Simulation summary

| Compound | Symmetry | Case | Functional | Remark | Result | measured |
|---|---|---|---|---|---|---|
| IrHgS4 | P2/m | - | PET-MAD-S 1.6 (machine-learned potential) | - | bulk modulus K 57 GPa | - |
| B8 Mn1 V5 | No. 5 | - | r2SCAN | - | density of states within about 0.4 eV of the Fermi energy 0.355 states/eV per atom; spin polarisation near the Fermi level 2.61 %; maximum spin magnetic moment on a single atom 2.297 Bohr magnetons | - |
| Ga1 Ru2 Sc3 | No. 123 | biaxial ε∥ = -1%, (001) plane | TM | - | atomic volume 16.8 Å³ per atom | - |
| Cu1 Ir1 Mn1 Zn1 | No. 216 | - | r2SCAN | not the ground state | net magnetization 1.04 μ_B/atom | - |
| In2 Sn1 | No. 225 | - | PBEsol | doubtful: differences from other cells or methods may come from unequal k-meshes, smearings or other settings | lowest ω_opt(Γ) (< 0 if imaginary) 90.44 1/cm | - |
| GeS2 | I-42d | +3% uniaxial strain along [001] | r2SCAN | - | calculated E_gap 2.93 eV | unstrained GeS2 (amorphous): optical gap 3.07 eV (298 K, Tauc gap) |
| Al1 In2 N2 P1 | No. 156 | - | TM | - | calculated E_gap 0.00 eV | - |
| Al5 As2 In1 N1 P3 | No. 6 | - | GFN1-xTB (tight binding) | - | lowest ω_opt(Γ) (< 0 if imaginary) 14.05 1/cm | - |
| copper germanium selenide | No. 36 | biaxial ε∥ = -1%, (010) plane | HSE06 | - | calculated smallest direct gap 0.983 eV; strain energy Es 1.589 meV atom⁻¹; average in-plane normal stress (+ tensile, − compressive) -1.085 GPa | unstrained Cu2GeSe3 (Imm2): band gap 0.78 eV |
| thortveitite (scandium disilicate) | - | at a pressure of 10 GPa | PBEsol | - | effective mass of electrons 1.86 m_0 | - |
| La2 O6 Sc1 Y1 | No. 187 | -2% [0001] uniaxial strain | HSE06 | - | calculated E_gap 3.04 eV | - |
| Ag2 Al2 Co1 | No. 44 | - | PET-OMat-S (machine-learned potential) | - | formation energy from the elements -0.08 eV atom⁻¹ | - |
| ordered Sn0.75Ge0.25Te | No. 13 | -3% [001] uniaxial strain | MACE-MPA-0 (machine-learned potential) | - | atomic volume 31.0 Å³ per atom | - |
| Ba3 Ga3 O14 Sb1 Si2 | No. 150 | - | evGW@r2SCAN | - | strong-absorption edge at α = 10 × 10⁴ cm⁻¹ 7.431 eV; reflectance R at λ = 589 nm 6.484 %; real refractive index (589 nm) 1.683; imaginary part of the refractive index at 589 nm 0.000; real refractive index (193 nm) 1.871; imaginary part of the refractive index at 193 nm 0.000 | - |
| Ba3 Ni1 O4 | No. 167 | biaxial ε∥ = +0.5%, (0001) plane | rigid-ion Morse (force field) | - | strain energy Es 0.376 meV atom⁻¹; average in-plane normal stress (+ tensile, − compressive) 0.635 GPa | - |
| Fe1 Mn2 Ni8 Pt1 | No. 8 | - | HISS | - | density of states within about 0.4 eV of the Fermi energy 0.190 states/eV per atom; spin polarisation near the Fermi level 2.41 %; maximum spin magnetic moment on a single atom 4.033 Bohr magnetons | - |
| Ti5C4O | R-3m | - | HSE06 | - | density of states within about 0.2 eV of the Fermi energy 0.305 states/eV per atom | - |
| Ni1 Pd4 | No. 166 | magnetic moments reversed on every other (11-20) plane | PBEsol | - | density of states within about 0.4 eV of the Fermi energy 1.761 states/eV per atom; maximum spin magnetic moment on a single atom 0.680 Bohr magnetons; energy with respect to the ferromagnetically initialized state 71.88 meV per Ni atom | - |
| ordered In0.125Ga0.375Al0.5N | No. 156 | +1.5% [0001] uniaxial strain | HSE06 | - | mean lateral strain ε_lat -0.305 % | - |
| Bi2 O1 Sr5 Te1 | No. 123 | at a pressure of 3 GPa | PBEsol | - | hole effective mass mh* harmonically averaged over directions 0.147 m_0 | - |
| C4H12F4O2Se2Sn2 | No. 2 | at a pressure of 8 GPa | rVV10 | - | atomic volume 9.2 Å³ per atom | - |
| MgCu5O6 | P4mm | at 3 GPa | rev-vdW-DF2 | - | density of states within about 0.4 eV of the Fermi energy 0.418 states/eV per atom | - |
| Br2 Cl1 Cs2 I1 Pt1 | No. 6 | - | r2SCAN+rVV10 | - | formation energy from the elements -1.49 eV atom⁻¹ | - |
| Mo3ReS8 | P-6m2 | - | rev-vdW-DF2 | - | formation energy from the elements -0.87 eV atom⁻¹ | - |
| CrMn2I6 | C2/m | +1% biaxial strain in the (001) plane | HSE03 | - | maximum spin magnetic moment on a single atom 4.545 Bohr magnetons | - |
| Ba2CoOsO6 | Fm-3m | - | r2SCAN | not the ground state | net magnetization 0.47 μ_B/atom | - |
| Al3 As2 Sb1 | No. 71 | - | r2SCAN | - | calculated density 4.883 g/cm3; ⟨dNN⟩ 2.600 angstrom; lattice parameter a 3.724 angstrom; b 5.457 angstrom; unit-cell edge length c 11.80 angstrom; mean distance between the aluminum site and the 6 closest atoms 2.722 angstrom | - |
| TiRuAl5 | P4/mmm | -3% biaxial strain in the (001) plane, other dimensions held | PET-OMAD-S (machine-learned potential) | - | strain energy Es 23.93 meV atom⁻¹; average in-plane normal stress (+ tensile, − compressive) -8.662 GPa | - |
| indium disilicate | No. 11 | fixed Y2Si2O7 cell | PBEsol | - | effective mass of electrons 0.31 m_0 | - |
| Mg2 Pb1 Te5 Zn2 | No. 119 | - | PBEsol+D3(BJ) | doubtful: it includes the strain energy of another functional's geometry | formation energy from the elements -0.32 eV atom⁻¹ | - |
| Hg5 Mg1 S6 | No. 21 | - | r2SCAN | - | formation energy from the elements -0.43 eV atom⁻¹ | - |
| As2 In3 P1 | No. 44 | biaxial ε∥ = -1.6%, (001) plane | GFN1-xTB (tight binding) | - | strain energy Es 2.492 meV atom⁻¹; average in-plane normal stress (+ tensile, − compressive) -0.920 GPa | - |